Calculated properties

Crystal  Space group  Case  Theory  Remark  Result  experimental value
GaTe  -  2D form, lattice fixed to that of GaSe  HSE06@PBE  -  theoretical minimum direct energy gap 2.893 eV  -
c-BN  -  +1.5% axial strain in the [111] direction  CHGNet 0.3.0 (machine-learned potential)  without LO-TO splitting  highest Γ-point phonon frequency 792 cm-1  unstrained BN (F-43m): highest zone-centre phonon 1054 cm⁻¹
orthorhombic CrYKO₃  Imm2, orthorhombic  -  DFT (PBEsol)  not the ground state  mean atomic volume 13.2 A^3/atom  -
monoclinic NbTa₂HfC₄  Cm, monoclinic  under biaxial strain of -0.75% in the (001) plane  r2SCAN meta-GGA  -  DOS within ~0.2 eV of EF 0.289 states/eV per atom; strain-induced change in total energy 2.918 meV per atom; average in-plane stress (tensile positive) -5.390 GPa  -
cubic NbN  Fm3̄m, cubic  -  RPBE  without LO-TO splitting  highest Γ-point phonon frequency 355 cm-1  -
BaPbHf2O6  Pmm2  -  DFT (PBEsol)  doubtful  ΔHf -3.07 eV/atom  -
GeSi3  P-4m2  +3% biaxial strain in the (100) plane, other dimensions held  Tersoff (force field)  -  lowest optical-branch frequency at the BZ center (negative for an imaginary mode) 208.3 cm-1  -
PbSe  Cmcm  -1.2% uniaxial strain along [100]  GFN1-xTB (tight binding)  doubtful: it relaxed to a cell whose proportions differ from the given one's by over 8%  strain-induced change in total energy 0.804 meV per atom; axial stress under uniaxial loading (tensile positive) -0.809 GPa  -
orthorhombic PdRuSi₂  Pmn2₁, orthorhombic  -  r2SCAN meta-GGA  -  ΔHf -0.62 eV/atom  -
tetragonal Al₂ScBiO₆  I4̄2m, tetragonal  under an applied pressure of 16 GPa  DFT (PBEsol)  -  volume strain εV -6.542 %  -
trigonal ordered Sn₀.₂₅Si₀.₇₅O₂  P3, trigonal  +3% biaxial strain parallel to (0001), zero out-of-plane strain  rigid-ion Morse (force field)  -  strain-induced change in total energy 14.90 meV per atom; average in-plane stress (tensile positive) 3.999 GPa  -
cubic ordered Ge₀.₁₂₅Si₀.₈₇₅  P4̄3m, cubic  -  DFT (PBE)  -  a-axis length 5.499 Å; crystallographic density Dx 2.688 g cm⁻³; average nearest-neighbor distance 2.377 Å  -
tetragonal Ti₂PbMgO₆  I4mm, tetragonal  -  DFT (PBE)  without LO-TO splitting  highest Γ-point phonon frequency 826 cm-1  -
monoclinic Ni₅Ti₂Li₅O₁₂  C2, monoclinic  -  r2SCAN meta-GGA  -  highest spin magnetic moment among all atomic sites 1.620 Bohr magnetons  -
rhombohedral GaInSc₂O₆  R3, rhombohedral  -  r2SCAN meta-GGA  -  electron effective mass m* 0.44 m0  -
rock salt YN  Fm3̄m, cubic  +0.8% axial strain in the [110] direction  DFT (PBE)  -  crystallographic density Dx 5.795 g cm⁻³; average nearest-neighbor distance 2.444 Å; minimum first-shell distance around N 2.444 Å; d_max from N to its first coordination shell 2.456 Å; average transverse strain -0.153 %  unstrained YN (Fm-3m): density 5.89 g/cm³ (X-ray density)
chalcopyrite CuGaSe2  I-42d  -  PET-MAD-S 1.6 (machine-learned potential)  -  mean atomic volume 21.9 A^3/atom  volume 21.76 Å³/atom (293 K, diffraction)
hexagonal VSSe  P6̄m2, hexagonal  -  r2SCAN+rVV10  -  magnetic moment 0.31 μB per atom  -
monoclinic AlGa₇P₆Sb₂  Pm, monoclinic  under biaxial strain of -2% in the (001) plane  GFN1-xTB (tight binding)  -  strain-induced change in total energy 6.976 meV per atom; average in-plane stress (tensile positive) -2.413 GPa  -
trigonal Sn₂Zr₄CN  P3̄m1, trigonal  -  DFT (PBEsol)  -  mean atomic volume 17.2 A^3/atom  -
trigonal Cu₃NiPt  P3m1, trigonal  -  PET-OMat-S (machine-learned potential)  -  mean atomic volume 13.7 A^3/atom  -
cubic ordered Sc₀.₂₅Al₀.₇₅N  P4̄3m, cubic  -  SevenNet-l3i5 (machine-learned potential)  -  ΔHf -1.41 eV/atom  -
L12 Co₃Pd  -  -  DFT (PBEsol)  -  average nearest-neighbor distance 2.539 Å; a-axis length 3.591 Å; average nearest-neighbor distance at the 12-coordinate Co site 2.539 Å  -
rhombohedral CdHgCa₄Li₂  R3̄m, rhombohedral  -  DFT (PBE)  -  mean atomic volume 27.4 A^3/atom  -